DFT results

Crystal; Space group; Case; experimental value; Functional; Remark; Result
S2 Sn1; -; freestanding sheet, two layers, turned 180°, S over S; -; r2SCAN+D3(BJ); -; valence band maximum below the vacuum level 7.08 eV
SnSiCS; -; sheet; -; DFT-LDA; doubtful; electron affinity (EA) 3.59 eV
SiGeN2O; Cm; 1 + 1 superlattice; -; PBEsol0; -; calculated bandgap 5.56 eV
O4 Ta1 Y1; I-4m2, #119; -; O4 Ta1 Y1 (phase not stated): density = 7.5 g/cm³ (Nb-activated phosphor); DFT (PBEsol); -; "mass density 6.349 g/cm³; average distance from each atom to its closest neighbor 2.011 angstrom; lattice constant a 3.989 angstrom; lattice parameter c 10.97 angstrom; Ta–neighbour distance averaged over the 6 closest atoms 1.998 angstrom"
Al1 Nb1 Ru2; P4/mmm, #123; -; -; r2SCAN meta-GGA; doubtful: it includes the strain energy of another functional's geometry; heat of formation -0.63 eV/atom
Fe4 Ni2 Pd1 Pt1; P4/mmm, #123; 1 + 1 superlattice; -; EAM (force field); -; bulk modulus 154 GPa
ferroelectric LiNbO3; -; -; volume = 10.55 Å³/atom (diffraction); PET-OMAD-S (machine-learned potential); -; mean atomic volume 10.5 A^3/atom
Au1 Ir1 Nb6; Pm-3, #200; 1 + 1 superlattice; -; vdW-DF-cx; doubtful: it includes the strain energy of another functional's geometry; heat of formation -0.26 eV/atom
MgCdHg2Te4; Pc; 2 + 2 superlattice; -; SevenNet-0+D3(BJ) (machine-learned potential); -; "polycrystalline shear modulus in the Voigt-Reuss-Hill approximation 7.74 GPa; Hill-averaged Young's modulus 21.77 GPa; polycrystalline Poisson's ratio ν (Hill average) 0.407; speed of sound (longitudinal, polycrystalline) 2.796 km s⁻¹; polycrystalline transverse sound velocity 1.109 km s⁻¹; elastic-constant Debye temperature T_D 114.8 K"
Pb3 Se4 Sn1; R3m, #160; -; -; DFT-LDA; doubtful: it includes the strain energy of another functional's geometry; heat of formation -0.55 eV/atom
Ga1 In1 Se1 Te1; -; freestanding sheet, two layers, turned 180°, Se over Te; -; LAK; doubtful; electron affinity (EA) 4.13 eV
As1 Ga4 P1 Sb2; P-4m2, #115; 1 + 1 superlattice; -; PET-OMat-S+D3(BJ) (machine-learned potential); -; heat of formation -0.17 eV/atom
Sb2 Te3; -; freestanding sheet; -; PBE+D3(BJ); -; heat of formation -0.03 eV/atom
C1 Hf1 Mo1 N1; P3m1, #156; 1 + 1 superlattice; -; optB88-vdW; -; N(E) within ~0.4 eV of E_F 0.678 states/eV per atom
N4 Nb1 Ta1 Zr2; P21/m, #11; 2 + 2 superlattice; -; DFT (PBEsol); -; mean atomic volume 11.1 A^3/atom
S2 W1; -; freestanding sheet, two layers, parallel, S over W; -; PBE+D3(BJ); doubtful; electron affinity (EA) 3.88 eV